Crystal & Space group & System & Theory & Mean atomic volume [Å^3/atom] & measured \\
\hline
TaCo$_3$ & #194 & - & r2SCAN & 11.9 & TaCo3 (Pm-3m): volume 12.36 Å³/atom (diffraction) \\
Hf$_3$B & #31 & - & r2SCAN & 17.6 & - \\
LaCu$_2$InO$_5$ & #11 & - & r2SCAN & 12.6 & - \\
IrZn4C3 & P-3m1 & - & r2SCAN & 13.4 & - \\
Hf3In2Ga & I4mm & - & r2SCAN & 20.8 & - \\
Ca$_2$Fe$_2$TaN$_5$ & #1 & - & r2SCAN & 11.8 & - \\
Zr$_4$Mn & #87 & - & r2SCAN & 21.1 & - \\
W$_2$Fe$_6$C & #47 & - & r2SCAN & 12.0 & - \\
Ga$_3$C & #191 & - & r2SCAN & 16.0 & - \\
Sr$_9$LaNi$_5$O$_{20}$ & #44 & - & r2SCAN & 12.7 & - \\
Ba$_2$WS$_5$ & #12 & - & r2SCAN & 28.0 & - \\
Sr$_3$GeO$_4$ & #11 & - & r2SCAN & 16.8 & - \\
SrLaNbO5 & P21/c & no spin & r2SCAN & 15.4 & - \\
LiMoO2 & Fd-3m & - & r2SCAN+U & 10.2 & - \\
CaCSbF & #14 & - & r2SCAN & 19.4 & - \\
Nb$_2$V$_4$InSn & #123 & - & PBEsol & 16.0 & - \\